Compound  Space group  System  Theory  Remark  Result  lab value
In3GaTe4  -  2D sheet, under an in-plane biaxial strain of +3%  DFT (PBE)  -  conduction band minimum below the vacuum level 4.5 eV  -
WReSe3Te  P3m1, #156  -  r2SCAN meta-GGA  -  magnetization M 0.1 μ_B/atom  -
Zr4Co2In5  P2/m, #10  -  DFT (PBEsol)  -  minimum first-shell coordination distance d_min of In 2.774 angstrom; maximum first-shell bond length around indium 3.305 angstrom  -
Hf2S3Te  P3m1, #156  -  rVV10  -  crystal density 6.574 g/cm^3; mean NN distance 2.644 angstrom; lattice constant a 3.631 angstrom; cell parameter along the c axis 12.85 angstrom; average distance from the Hf site to its 6 nearest neighbors 2.679 angstrom  -
MgZrTiO5  Amm2, #38  -  r2SCAN meta-GGA  -  theoretical VBM–CBM gap 3.5 eV  -
cubic niobium(IV) carbide  -  (001)-plane biaxial strain: -1.6%  PET-OMat-S (machine-learned potential)  -  mean atomic volume 11 A^3/atom  unstrained NbC (Fm-3m): volume = 11.16 Å³/atom (diffraction)
Hf2N2O  Cmc21, #36  -  DFT (PBEsol)  doubtful  E_form -2.1 eV/atom  -
In2GaAlN4  P21  +3% shear strain between [100] and [010]  PBE+D4  -  theoretical VBM–CBM gap 0.8 eV  -
KGaSSe  P-6m2  -  rVV10  -  E_form -0.3 eV/atom  -
TiMo2SnS8  C2/m  +2.25% uniaxial strain along [100]  MACE-MPA-0 (machine-learned potential)  -  energy relative to the unstrained structure 2.298 meV/atom; uniaxial stress (tension positive) 1.600 GPa  -
beryllium (Be)  P63/mmc, #194  -  MACE-MPA-0 (machine-learned potential)  -  arithmetic mean of the Voigt and Reuss shear moduli 132.9 GPa; Young's modulus (Voigt–Reuss–Hill average) 315.8 GPa; C11 317.4 GPa; C12 90.20 GPa; C13 89.46 GPa; C33 348.8 GPa  shear modulus = 143 GPa (hcp), Young's modulus = 290 GPa (293 K), C11 = 292 GPa (single crystal), C12 = 26.7 GPa (single crystal, 298 K, adiabatic), C13 = 14 GPa (hcp, single crystal), C33 = 356.7 GPa (single crystal, 300 K)
2H-barium manganese trioxide  P63/mmc, #194  -  DFT (PBEsol)  not the ground state  lattice constant a 5.671 angstrom; cell parameter along the c axis 4.852 angstrom; crystal density 5.904 g/cm^3; mean NN distance 2.089 angstrom; minimum first-shell coordination distance d_min of Mn 1.901 angstrom; maximum first-shell bond length around manganese 1.901 angstrom  a = 5.699, c = 4.815 Å (diffraction); BaMnO3 (β, hexagonal, P63/mmc): density = 6.11 g/cm³ (X-ray density)
Zr2SiGeO8  I-4, #82  -  MACE-MPA-0+D3(BJ) (machine-learned potential)  -  E_form -3.0 eV/atom  -
ZrSnS3Te  P3m1, #156  (0001)-plane biaxial strain: -1%  PBE+D3(BJ)  -  mean atomic volume 24 A^3/atom  -
tetragonal zirconium oxide  -  shear strain of +2.25% between the [110] and [001] directions  DFT (PBEsol)  -  energy relative to the unstrained structure 0.563 meV/atom; shearing stress 0.720 GPa  -
WC-type tantalum(IV) carbide  -  -  revPBE  -  E_form -0.3 eV/atom  TaC (Fm-3m): formation enthalpy = -35 kcal/mol, or -0.759 eV/atom (298 K)
MnFe2PdNi8  P4mm, #99  -0.75% uniaxial deformation along [001]  PET-OMat-S (machine-learned potential)  -  mean atomic volume 11 A^3/atom  -
dysprosium orthotantalate (DyTaO4)  P2/c, #13  (010)-plane biaxial strain: +2%  DFT (PBEsol)  doubtful: the gap is so narrow that the bands may be crossed or inverted  theoretical VBM–CBM gap 0.1 eV  -
cubic calcium difluoride  -  (111)-plane biaxial strain: -1%  DFT-LDA  -  lattice constant a 5.309 angstrom; crystal density 3.467 g/cm^3; mean NN distance 2.292 angstrom; minimum first-shell coordination distance d_min of Ca 2.292 angstrom; maximum first-shell bond length around calcium 2.320 angstrom; strain along the (111) plane normal 1.012 %  unstrained CaF2 (CaF2 type, Fm-3m): density = 3.18 g/cm³; unstrained CaF2 (cubic, Fm-3m): a = 5.463 Å (300 K)
molybdenum dioxydibromide (MoO2Br2)  Cc, #9  -  r2SCAN meta-GGA  -  effective mass of electrons 0.99 m_0  -
MoVS2Se2  P3m1, #156  (0001)-plane biaxial strain: +3%  DFT-LDA  -  magnetization M 0.1 μ_B/atom  -
3R beta-indium sesquiselenide  -  -  PBE+D3(BJ)  -  mean atomic volume 25 A^3/atom  volume = 27.85 Å³/atom (diffraction)
hexagonal cadmium(II) telluride  -  (0001)-plane biaxial strain: -0.5%  SevenNet-0 (machine-learned potential)  -  energy relative to the unstrained structure 0.319 meV/atom; mean in-plane normal stress in the tension-positive convention -0.281 GPa  -
HfWSi4  Amm2, #38  -  DFT (PBEsol)  -  N(E) within ~0.2 eV of E_F 0.577 states/eV per atom  -